1. InN (space group F-43m, No. 216): LDA V/N 15.0 Å³/atom [observed: InN (P63mc): volume 15.39 Å³/atom (diffraction)]
2. Si3GeSn2 (space group Cm, No. 8): LDA V/N 23.8 Å³/atom
3. Th2Pd (space group I4/mcm, No. 140): r²SCAN V/N 26.6 Å³/atom [observed: volume 26.48 Å³/atom (diffraction)]
4. RbH8InN4 (space group P4/n, No. 85): GGA-PBEsol V/N 11.2 Å³/atom
5. MnZnO2 (space group P3m1), +0.8% uniaxial strain along [1-100]: MACE-MPA-0 (machine-learned potential) (remark: not the ground state) V/N 13.3 Å³/atom
6. Sc2PBr3 (space group P4/mmm, No. 123): BLYP V/N 26.7 Å³/atom
7. ε-InSe: PBE+D3(BJ) V/N 29.3 Å³/atom
8. Sc2BiFeO6 (space group Cm): PET-OMat-S (machine-learned potential) V/N 18.0 Å³/atom
9. Bi4PO4I (space group C2/m, No. 12): PBE+D3 V/N 20.6 Å³/atom
10. ordered Ge1.5Si1.5N4 (space group R-3m, No. 166): rev-vdW-DF2 V/N 9.2 Å³/atom
11. C15 SrRh2: r²SCAN V/N 19.2 Å³/atom
12. MnS2 (space group Pnma, No. 62), +0.8% biaxial strain in the (001) plane: PET-OMat-S (machine-learned potential) (remark: doubtful: it relaxed to a cell whose proportions differ from the given one's by over 8%) V/N 17.5 Å³/atom [observed: unstrained MnS2 (Pa-3): volume 18.76 Å³/atom (diffraction)]
13. Cu2CdTiS4 (space group I-42m, No. 121), -2.25% biaxial strain in the (110) plane: PET-MAD-S 1.6 (machine-learned potential) V/N 19.6 Å³/atom
14. NaMoO2 (space group R-3m, No. 166), +2.4% biaxial strain in the (0001) plane: GGA-PBEsol V/N 10.6 Å³/atom
15. Ga6AlSb7 (space group Imm2, No. 44), +1% biaxial strain in the (001) plane: GGA-PBEsol V/N 29.0 Å³/atom
16. ordered Sn0.375Si0.125Ge0.5 (space group Cm, No. 8), +0.5% biaxial strain in the (001) plane: GFN1-xTB (tight binding) V/N 27.0 Å³/atom
17. EuNd2Mn11B4 (space group P6/mmm, No. 191): PBE+U V/N 13.6 Å³/atom
18. Y2CaSe4 (space group Fd-3m, No. 227): GGA-PBEsol V/N 29.8 Å³/atom
19. PdReS4 (space group Imma, No. 74): r2SCAN+rVV10 V/N 19.3 Å³/atom
20. Pt2Si (space group Pnma, No. 62): SevenNet-l3i5 (machine-learned potential) V/N 15.1 Å³/atom [observed: Pt2Si (I4/mmm): volume 15.49 Å³/atom (diffraction)]
21. LiRhPdBi (space group F-43m, No. 216): GGA-PBE V/N 16.8 Å³/atom
22. AsI3 (space group R-3, No. 148), -1% uniaxial strain along [1-100]: rev-vdW-DF2 V/N 36.6 Å³/atom [observed: unstrained AsI3 (R-3): volume 40.19 Å³/atom (diffraction)]
23. SmMn2Pd9 (space group R-3m): GGA-PBE V/N 17.5 Å³/atom
24. Ge2As2Te5 (space group P-3m1, No. 164), -0.8% biaxial strain in the (0001) plane: rev-vdW-DF2 V/N 27.4 Å³/atom